First-principles data

MACE-MPA-0 (machine-learned potential) predicts that ordered Al0.25In0.75N (Pm-3m) (remark: doubtful: the cell and its end members may not have kept one structure) has an enthalpy of mixing ΔH_mix from the Fm-3m end members AlN and InN of 173.8 meV atom⁻¹.
PW91 gives the (110) surface of chalcopyrite CdGeAs2 (I-42d) (8.6 Å film) a computed Eg^dir of 0.851 eV. Experiment gives bulk CdGeAs2 (I-42d) a band gap of 0.57 eV.
PET-OMat-S (machine-learned potential) predicts that substitutional N (N_C) in diamond (carbon) (1 in 54) has a substitution energy of 0.69 eV.
MACE-MPA-0 (machine-learned potential) gives cadmium tin phosphide (CdSnP2) (R3m) a cell volume per atom of 26.5 Å³ per atom.